When cubic antiperovskite Ba₃NAs (+0.5% uniaxial strain along [111]) is calculated with DFT-PBEsol, the lowest optical-branch frequency at the BZ center (negative for an imaginary mode) is -225.0 1/cm.

We ran DFT-PBEsol on KCdSb in P4/nmm (+1% biaxial strain in the (001) plane) and found that its lowest optical-branch frequency at the BZ center (negative for an imaginary mode) is 38.38 1/cm.

When WMo2 in P-3m1 (+0.5% biaxial strain in the (0001) plane) is calculated with PET-MAD-S 1.6 (machine-learned potential), the lowest optical-branch frequency at the BZ center (negative for an imaginary mode) is 157.8 1/cm.

When Pb2ZrTiO6 in P4mm is calculated with DFT-PBEsol, the lowest optical-branch frequency at the BZ center (negative for an imaginary mode) is 40.69 1/cm, the mean electronic dielectric constant ε∞ is 6.537, the orientationally averaged refractive index in the long-wavelength limit is 2.557 and the birefringence (ne − no) is -0.083. As measured, PbZr0.5Ti0.5O3 (alloy, P4mm) has a refractive index of 2.54 (film, ellipsometry at 633 nm). As measured, PbZr0.5Ti0.5O3 (perovskite, P4mm) has an electronic permittivity of 5.64 (film, spectroscopic ellipsometry).

We ran DFT-PBEsol on InGaSb2 in P3m1 and found that its lowest optical-branch frequency at the BZ center (negative for an imaginary mode) is 29.41 1/cm.

When Ta₃WSe₈ in Cmmm is calculated with PET-OMAD-S (machine-learned potential), the lowest optical-branch frequency at the BZ center (negative for an imaginary mode) is -79.95 1/cm.

We ran DFT-PBEsol on CaHgOS in P6₃mc (+1.6% biaxial strain in the (0001) plane, other dimensions held) and found that its lowest optical-branch frequency at the BZ center (negative for an imaginary mode) is 23.85 1/cm.

We ran DFT-PBEsol on BSbO4 in I41/amd and found that its lowest optical-branch frequency at the BZ center (negative for an imaginary mode) is 135.5 1/cm, its mean electronic dielectric constant ε∞ is 4.530 and its orientationally averaged refractive index in the long-wavelength limit is 2.128.

We ran PET-OMat-S (machine-learned potential) on PtOS in P4/nmm (on the lattice of ZrOS) and found that its lowest optical-branch frequency at the BZ center (negative for an imaginary mode) is -339.0 1/cm.

When CdHgSeTe in Pmm2 is calculated with Stillinger-Weber (force field), the lowest optical-branch frequency at the BZ center (negative for an imaginary mode) is 71.47 1/cm.

When SrSnBr₄ in P4/nmm is calculated with MACE-MPA-0+D3(BJ) (machine-learned potential), the lowest optical-branch frequency at the BZ center (negative for an imaginary mode) is -35.03 1/cm.

We ran DFT-PBEsol on Mg₅ZnSe₆ in Cmmm and found that its lowest optical-branch frequency at the BZ center (negative for an imaginary mode) is -27.58 1/cm.

We ran DFT-PBEsol on InGaAl₂N₄ in I4̄ (at 2.5 GPa) and found that its lowest optical-branch frequency at the BZ center (negative for an imaginary mode) is 175.1 1/cm and its mean electronic dielectric constant ε∞ is 5.631.

When HfNbN2 in I41/amd is calculated with PET-OMAD-S (machine-learned potential), the lowest optical-branch frequency at the BZ center (negative for an imaginary mode) is -165.5 1/cm.

We ran DFT (LDA) on Li₃Au in Fm3̄m and found that its lowest optical-branch frequency at the BZ center (negative for an imaginary mode) is 205.8 1/cm.

When ordered Ga₀.₅Al₀.₅Sb in P3m1 is calculated with PET-MAD-S 1.6 (machine-learned potential), the lowest optical-branch frequency at the BZ center (negative for an imaginary mode) is 49.07 1/cm.

We ran DFT-PBE on PbB₂GeO₆ in R3̄ and found that its lowest optical-branch frequency at the BZ center (negative for an imaginary mode) is 89.71 1/cm.

When BiAlO₃ in P6₃/mmc (on the lattice of InAlO3) is calculated with DFT-PBEsol, the lowest optical-branch frequency at the BZ center (negative for an imaginary mode) is 62.22 1/cm.

We ran DFT-PBEsol on NiZnGe₂ in P3̄m1 (on the lattice of NiZnSn2) and found that its lowest optical-branch frequency at the BZ center (negative for an imaginary mode) is 46.69 1/cm.

We ran DFT-PBEsol on ordered Sc₀.₅Al₀.₅N in P4/mmm (-0.8% biaxial strain in the (110) plane) and found that its lowest optical-branch frequency at the BZ center (negative for an imaginary mode) is 179.0 1/cm.

We ran MACE-MPA-0 (machine-learned potential) on FeVO₄ in Cmmm and found that its lowest optical-branch frequency at the BZ center (negative for an imaginary mode) is -259.3 1/cm.

When TaRuIrCo in Pmmm is calculated with DFT-PBEsol, the lowest optical-branch frequency at the BZ center (negative for an imaginary mode) is 124.7 1/cm.

When a two-dimensional structure of ordered WSe₀.₅Te₁.₅ is calculated with PET-OMat-S (machine-learned potential), the lowest optical-branch frequency at the BZ center (negative for an imaginary mode) is 72.03 1/cm.

We ran PET-OMat-S (machine-learned potential) on VGeO₄ in I4₁md and found that its lowest optical-branch frequency at the BZ center (negative for an imaginary mode) is 160.7 1/cm.